Simulation summary

| Crystal | Symmetry | System | Method | Remark | Result | experiment |
|---|---|---|---|---|---|---|
| ordered Hf0.25Ti0.75N | Cmmm, no. 65 | (001) biaxial strain, ε = +1% | PET-OMAD-S (machine-learned potential) | - | energy relative to the unstrained cell 2.969 meV/atom; mean in-plane stress, positive in tension 4.800 GPa | - |
| Zr3Si3N8 | R-3m, no. 166 | - | PET-MAD-S 1.6+D3(BJ) (machine-learned potential) | - | lowest optical phonon at the zone centre (negative if imaginary) 146.2 cm⁻¹ | - |
| PbZnSnSe4 | I-4 | +1% uniaxial strain along [001] | PET-OMAD-S (machine-learned potential) | - | volume 30.2 Å³/atom | - |
| Sb2SeTe2 | - | free-standing 2D crystal, ε_biax = +1.2% in plane | DFT-PBEsol | doubtful | ionization energy 5.02 eV | - |
| indium gallium oxide (InGaO3) | I4/mcm, no. 140 | - | DFT-PBEsol | - | lattice constant a 5.440 Å; lattice constant c 7.315 Å; density 7.136 g/cm³; mean distance to the nearest neighbour 1.989 Å; shortest distance from In to its first shell of neighbours 2.231 Å; longest distance from In to its first shell of neighbours 2.231 Å | - |
| Ti2Na2Sb2O | I4/mmm, no. 139 | (110) biaxial strain, ε = +3.6% | DFT-r2SCAN | - | density of states within about 0.2 eV of the Fermi level 0.355 states/eV per atom; spin polarisation near the Fermi level 3.34 %; largest spin moment on one atom 0.370 μB | - |
| wurtzite GaN | P63mc | +0.75% biaxial strain in the (0001) plane | DFT-PBEsol | without LO-TO splitting | top optical phonon 671 cm-1 | unstrained GaN (P63mc): highest zone-centre phonon = 692 cm⁻¹ (300 K, inelastic x-ray scattering) |
| ordered Ta0.5Nb0.5N | Imm2, no. 44 | - | DFT-PBEsol | - | bulk modulus 350 GPa | - |
| Ag3Bi | Pm-3m | - | DFT-r2SCAN | - | energy of formation 0.10 eV/atom | - |
| CrTaS4 | Cmmm | - | DFT-PBEsol | - | energy of formation -0.75 eV/atom | - |
| Ga2SeS | - | sheet | PBE+D3(BJ) | - | mean in-plane Young's modulus of the sheet 69.72 N/m | - |
| SrHg2 | P6/mmm | - | DFT-r2SCAN | doubtful | mean Fermi velocity 5.546 10⁵ m/s | - |
| Co2Pd11Al5 | C2/m | - | DFT-PBE | - | volume 14.4 Å³/atom | - |
| NbCoSn | F-43m | +0.75% biaxial strain in the (001) plane | DFT-PBEsol | doubtful | mean electronic relative permittivity 24.20; long-wavelength refractive index (mean over directions) 4.920 | - |
| gallium telluride (GaTe) | - | free-standing 2D crystal, keeping the GaSe lattice | DFT-PBEsol | - | electron affinity 3.66 eV | - |
| GeSi3C3Sn | P3m1, no. 156 | uniaxial strain ε = -1% along [1-100] | GFN1-xTB (tight binding) | - | volume 14.2 Å³/atom | - |
| WTeMo2O12 | Cm, no. 8 | (001) biaxial strain, ε = -1.5% | optB88-vdW | doubtful | hole mass (harmonic mean over directions) 1.549 m_e | - |
| Pb5S4Se | I4/mmm | - | DFT-r2SCAN | - | volume 27.0 Å³/atom | - |
| SnZrS2Se2 | P3m1, no. 156 | - | GW (G0W0@PBE) | - | calculated band gap 1.07 eV | - |
| CrTa | Cmmm | - | DFT-PBE | - | lowest optical phonon at the zone centre (negative if imaginary) 204.5 cm⁻¹ | - |
| ordered Mg0.5Zn0.5O | R-3m, no. 166 | (0001) biaxial strain, ε = +0.8% | rigid-ion Morse (force field) | - | lowest optical phonon at the zone centre (negative if imaginary) 189.7 cm⁻¹ | - |
| B2NP | R3m, no. 160 | +3% biaxial (0001) strain at constant perpendicular cell length | DFT-PBE | - | mean distance to the nearest neighbour 1.720 Å; shortest distance from P to its first shell of neighbours 1.891 Å; longest distance from P to its first shell of neighbours 1.968 Å | - |
| barium lead zirconium oxide (BaPbZr2O6) | P4/mmm, no. 123 | (001) biaxial strain, ε = +1% | GW (G0W0@PBE) | - | calculated band gap 3.94 eV | - |
| ThCr2Si2-type Pd2SrSb2 | - | +1.5% biaxial (001) strain at constant perpendicular cell length | DFT-PBEsol | - | mean distance to the nearest neighbour 2.847 Å; shortest distance from Sr to its first shell of neighbours 3.590 Å; longest distance from Sr to its first shell of neighbours 3.986 Å | - |
| TaSbO5 | Pmc21, no. 26 | - | PET-MAD-S 1.6 (machine-learned potential) | - | bulk modulus 37 GPa | - |
| SnBrI | - | free-standing 2D crystal | PW91 | doubtful | electron affinity 3.65 eV | - |
| Li4SiCS6 | C2, no. 5 | - | DFT-PBEsol | - | hole mass (harmonic mean over directions) 0.961 m_e | - |
| scandium niobium oxide (ScNbO4) | P-4m2, no. 115 | - | HSEsol | - | calculated band gap 3.19 eV | ScNbO4 (P2/c): optical gap = 4.8 eV (from a fit with excitons, not a Tauc plot, at room temperature, by diffuse reflectance, on a powder) |
| ordered GaP0.5Sb0.5 | P3m1, no. 156 | keeping the In2PSb lattice | DFT-PBEsol | - | lowest optical phonon at the zone centre (negative if imaginary) 60.98 cm⁻¹ | - |
| intermetallic GdPdPb2 | Cmcm, no. 63 | - | PBE+U | - | largest spin moment on one atom 6.950 μB | - |
| silver gold bromide (Ag2AuBr3) | P-3m1, no. 164 | - | DFT-PBEsol | - | volume 22.8 Å³/atom | - |
| Sc2SSeTe | R3m, no. 160 | - | PBE+D3(BJ) | - | mean electron mass 0.76 m_e | - |